| Compound | Symmetry | System | Method | Remark | Result | measured |
|---|---|---|---|---|---|---|
| monoclinic In₃Ga₃AlAs₇ (indium gallium aluminum arsenide) | Cm | iron substituting for gallium (FeGa) (site 2 of 3), substituted fraction x = 1/9 | PBEsol | - | substitution energy 1.89 eV | - |
| orthorhombic intermetallic Mn₆Co₅Ni | Immm | - | r2SCAN+rVV10 | - | volume 11.5 Å³ per atom | - |
| cubic Sc₃ZnO (scandium zinc oxide) | Pm3̄m | - | optPBE-vdW | - | density of states within about 0.4 eV of the Fermi level 0.523 states/eV per atom | - |
| cubic Sc₆In₂N (scandium indium nitride) | Fm3̄m | - | PBEsol | - | density of states within about 0.2 eV of the Fermi level 0.883 states/eV per atom; shear modulus (Hill average) 54.61 GPa; Young's modulus (Hill average) 133.8 GPa; elastic constant C11 134.5 GPa; elastic constant C12 54.54 GPa; elastic constant C44 67.30 GPa | - |
| orthorhombic Rb₂LiVO₄ (rubidium lithium vanadium oxide) | Cmc2₁ | - | HSE06 | - | calculated widest gap near the Fermi level 5.630 eV; calculated gap between filled and empty levels 5.630 eV | band gap 3.8 eV (orthorhombic Cmc21, powder, UV-vis-NIR diffuse reflectance) |
| tetragonal YCo₂Ge₂ (yttrium cobalt germanide) | P4/nmm | (100) surface, 8.0 Å thick layer | MACE-MPA-0 (machine-learned potential) | - | surface energy 1.44 J/m² | - |
| trigonal InAl₅P₂As₄ | P3m1 | neutral aluminum antisite on the indium site (AlIn), 48-atom cell, chemical potentials of the pure elements | SevenNet-l3i5+D3(BJ) (machine-learned potential) | - | formation energy -0.91 eV | - |
| monoclinic Zn₅S₂SeTe₂ | Cm | chlorine substituting for sulfur (ClS) (site 1 of 2), substituted fraction x = 1/6 | LDA | doubtful: it includes the strain energy of another functional's geometry | substitution energy 1.56 eV | - |
| rhombohedral VZrCN | R3̄m | - | HSE06 | - | density of states within about 0.2 eV of the Fermi level 0.353 states/eV per atom | - |
| orthorhombic intermetallic TiCu₂ | Cmcm | (100) surface, 15.7 Å thick layer | r2SCAN | - | mean distance to the nearest neighbour 2.558 Å; distance between the film's outermost nuclei 14.69 Å; shortest distance between two atoms 2.545 Å | - |
| triclinic Ag₂ZnSnS₃Te | P1 | - | r2SCAN0 | - | calculated widest gap near the Fermi level 1.889 eV; calculated gap between filled and empty levels 1.889 eV | - |
| triclinic CsInBr₃ (cesium indium bromide) | P1̄ | - | PET-OMAD-S (machine-learned potential) | - | bulk modulus 9 GPa | - |